orthorhombic barium manganese tetrafluoride (Cmc21) by optB86b-vdW -> length of lattice vector a 4.261 Å, cell length b 15.012 Å, lattice parameter c 5.920 Å [experiment: a = 4.22 Å (on the paper's own axes)]
monoclinic Ag2In2GeSe6 (Cc) by rVV10 -> length of lattice vector a 12.978 Å, cell length b 7.665 Å, lattice parameter c 12.928 Å, β 109.98 degrees [experiment: a = 12.692, b = 7.492, c = 12.644 Å (on the paper's own axes)]